1. cubic perovskite YAlO3: SevenNet-0+D3(BJ) (machine-learned potential) bulk modulus K 204 GPa [experiment: YAlO3 (GdFeO3-type perovskite, Pnma): bulk modulus 192 GPa (isothermal, from high-pressure compression)]
2. CsMgBr3 in P6_3/mmc: PET-OMat-S (machine-learned potential) atomic volume 35.1 Å^3/atom
3. LaCu2InO4 in C2/m: r²SCAN (remark: without LO-TO splitting) ω_max(Γ) 664 cm⁻¹
4. K6ZnTe4 in P63mc: PET-MAD-S 1.6 (machine-learned potential) bulk modulus K 16 GPa
5. YSc2In2N5 in R3m: PBE conduction-band effective mass 0.36 mₑ
6. La2YSc3O9 in P-3m1: MACE-MPA-0 (machine-learned potential) lowest zone-center optical phonon frequency (negative if imaginary) -260.9 cm⁻¹
7. ScTiO3 in R-3c: HSE06 largest single-site spin moment (m_max) 0.642 Bohr magnetons
8. ScTaZnAs in Pmmn: LDA DOS within ~0.2 eV of E_F 0.472 states/eV per atom
9. CTiO4 in F-43m: PBE (remark: doubtful) directional harmonic mean hole mass ⟨1/m_h*⟩⁻¹ 1.601 mₑ
10. TiPtSi in F-43m, biaxially strained by -1.6% in the (001) plane: SevenNet-0 (machine-learned potential) atomic volume 17.0 Å^3/atom
11. ZrTiSiGe in Pmm2, -1.5% uniaxial strain along [100]: PET-OMat-S (machine-learned potential) atomic volume 17.3 Å^3/atom
12. ordered Cd0.6Zn0.4Se in R3m, biaxially strained by +1% in the (11-20) plane: r²SCAN conduction-band effective mass 0.10 mₑ
13. YNiF6 in P4_2/mcm: PBE+U largest single-site spin moment (m_max) 2.350 Bohr magnetons
14. hcp Sn: PBE+D3(BJ) atomic volume 26.5 Å^3/atom [experiment: Sn (I41/amd): volume 27.05 Å³/atom (diffraction)]
15. BaTiV2O8 in I-4m2, at 6 GPa: SevenNet-l3i5 (machine-learned potential) atomic volume 13.4 Å^3/atom
16. cubic Ag2O in Pn-3m: r²SCAN atomic volume 17.9 Å^3/atom [experiment: volume 17.98 Å³/atom (diffraction)]